revPBE predicts that Ni has a volume of 11.1 Å³ per atom. As measured, it has a volume of 10.94 Å³/atom (293 K, diffraction). PBE gives layered hexagonal AlN a volume of 9.9 Å³ per atom. Experiment gives AlN (P63mc) a volume of 10.43 Å³/atom (diffraction). SevenNet-0 (machine-learned potential) gives CrFeTe2 (P-3m1) a volume of 20.2 Å³ per atom. PBEsol predicts that BaFe2P2 (I4/mmm) has a volume of 17.3 Å³ per atom. Experimentally, BaFe2P2 (I4/mmm) has a volume of 18.35 Å³/atom (diffraction). MACE-MPA-0 (machine-learned potential) gives Hf3TiO8 (I-42m) a volume of 11.1 Å³ per atom. MACE-MPA-0 (machine-learned potential) gives CaH2GeO4 (I-42d) a volume of 10.7 Å³ per atom. PBEsol gives CoPd2Ni (Cmmm) a volume of 12.6 Å³ per atom. PBE+D3(BJ) gives BiScSTe2 (R3m) a volume of 27.5 Å³ per atom. PBE+D3(BJ) predicts that Tl3Ag (Fm-3m) has a volume of 26.3 Å³ per atom. PBEsol gives half-Heusler ScNiSb (F-43m) a volume of 18.3 Å³ per atom. WC gives vacancy-ordered double perovskite Rb2TiCl6 (Fm-3m) a volume of 27.3 Å³ per atom. When Rb2TiCl6 (Fm-3m) is measured, the volume is 27.13 Å³/atom (diffraction). PBE predicts that KAlMo2O8 (P-3m1) has a volume of 16.6 Å³ per atom. PBE gives In (Im-3m) a volume of 27.3 Å³ per atom. In the lab, In (I4/mmm) shows a volume of 26.14 Å³/atom (diffraction). PBE+D3(BJ) predicts that WSeS (Cm) has a volume of 18.7 Å³ per atom. PET-OMat-S (machine-learned potential) predicts that TiGeSi (Fdd2) has a volume of 15.2 Å³ per atom. PET-OMAD-S (machine-learned potential) predicts that GaP has a volume of 20.1 Å³ per atom. Measurements on it find a volume of 20.24 Å³/atom (diffraction). PBE+D3 gives t-BaSnF4 a volume of 17.9 Å³ per atom. PBEsol gives InGaN2 (P-4m2) a volume of 13.3 Å³ per atom. PW91 predicts that SrSi6 (Cmcm) has a volume of 19.7 Å³ per atom. PBE+D3(BJ) gives BiSb3Se3Te3 (Cm) a volume of 29.5 Å³ per atom. PET-OMat-S (machine-learned potential) gives NbMo (I4_1/amd) a volume of 16.9 Å³ per atom. GFN1-xTB (tight binding) gives In4P2AsSb (Pmm2) a volume of 28.6 Å³ per atom. PBEsol gives LaMn2Ge2 (I4/mmm) a volume of 17.5 Å³ per atom. optB88-vdW gives Pt2HgTe3 (P-3m1) a volume of 25.7 Å³ per atom. CHGNet 0.3.0 (machine-learned potential) predicts that Al2Se3 (Cc) has a volume of 25.6 Å³ per atom. As measured, it has a volume of 24.63 Å³/atom (diffraction). SevenNet-0 (machine-learned potential) predicts that KHF2 (I4/mcm) has a volume of 14.2 Å³ per atom. When KHF2 (I4/mcm) is measured, the volume is 13.68 Å³/atom (diffraction). PET-OMAD-S (machine-learned potential) predicts that AlPO4 (I-4) has a volume of 15.8 Å³ per atom. Measurements on AlPO4 (P3221) find a volume of 12.88 Å³/atom (298 K, diffraction). PET-OMat-S (machine-learned potential) gives WGe (P2_13) a volume of 15.7 Å³ per atom. LDA predicts that CdHgSSe (P3m1) has a volume of 25.9 Å³ per atom. PBE gives Ga2PSb (Pmn21) a volume of 25.1 Å³ per atom. PET-OMat-S (machine-learned potential) predicts that TiZrGeSi3 (C222) has a volume of 16.0 Å³ per atom. rev-vdW-DF2 gives SnPtS2Se2 (Pm) a volume of 22.0 Å³ per atom.